DFT results

Zn3Sn5O8 [P4mm] by HSE06 => theoretical electronic band gap 1.8 eV
V2CS [No. 166], (11-20) surface plane, 9.1 Å thick by r²SCAN => theoretical electronic band gap 0.0 eV
Ba3SrO4 [Amm2] by GW (G0W0 from HSE06) => theoretical electronic band gap 3.4 eV
ordered HfSb0.25As0.25P0.5 [No. 187], (11-20) surface plane, 7.4 Å thick by rev-vdW-DF2 => theoretical electronic band gap 0.0 eV
Ag6CdHg2Sn3S6Se6 [No. 1] by PBEsol => theoretical electronic band gap 0.0 eV
ScInAl, (11-20) film, about 14 Å thick, with Mg for the outermost Al by HSE06 => theoretical electronic band gap 0.0 eV
intermetallic BaMgAu2Al2 [No. 164], (11-20) surface plane, 4.5 Å thick by mBEEF => theoretical electronic band gap 0.0 eV
Ga3SiCN3 [No. 6] by HSE06 => theoretical electronic band gap 3.9 eV
intermetallic ZrMnRh2 [No. 225], (110) surface plane, 6.6 Å thick by r²SCAN => theoretical electronic band gap 0.0 eV
In2GeSTe2 [No. 107] by HISS => theoretical electronic band gap 0.0 eV
intermetallic Ir3Rh, (0001) slab, approximately 11 Å thick, with Cu on the outermost Ir sites by r²SCAN => theoretical electronic band gap 0.0 eV
intermetallic Zr4WZn3 [No. 123], (110) surface plane, 11.8 Å thick by HSEsol => theoretical electronic band gap 0.0 eV
intermetallic HfAuZn4 [No. 191] by PBEsol => theoretical electronic band gap 0.0 eV
Ge2Si10H3, freestanding sheet, outermost H replaced by Cl by sX-LDA => theoretical electronic band gap 0.8 eV
intermetallic Sc5ZrIn4 [No. 123], (110) surface plane, 9.3 Å thick by HSE12s => theoretical electronic band gap 0.0 eV
Ti3SiC, (001) slab, thickness ≈ 12 Å, indices referred to the ordered cell, Hf substituted for the outermost Ti by HSE06 => theoretical electronic band gap 0.0 eV
monoclinic ScOF [P21/c] by LDA => theoretical electronic band gap 4.4 eV
intermetallic Ta5Mo2, (001) slab, approximately 14 Å thick, {310} in cubic notation, with vanadium replacing the outermost tantalum by r²SCAN => theoretical electronic band gap 0.0 eV
intermetallic Mn2Fe3Pt2Ni3 [No. 99] by PBEsol (remark: not the ground state) => theoretical electronic band gap 0.0 eV
Ti3Sb [I4/mcm], (101) surface, 7.0 Å film by HISS => theoretical electronic band gap 0.0 eV; vs observed: bulk Ti3Sb (Pm-3n): band gap 0 eV (a metal, no gap)
intermetallic PdNiCu2 [No. 166], (10-10) surface plane, 6.7 Å thick by HISS => theoretical electronic band gap 0.0 eV
intermetallic Hf6MnZn5 [No. 71], (001) surface plane, 20.5 Å thick by HISS => theoretical electronic band gap 0.0 eV
Fe3As (iron arsenide) [No. 194], (0001) surface plane, 6.3 Å thick by HSE06 => theoretical electronic band gap 0.0 eV
La5TlSe2S2 [No. 8] by PBEsol => theoretical electronic band gap 0.0 eV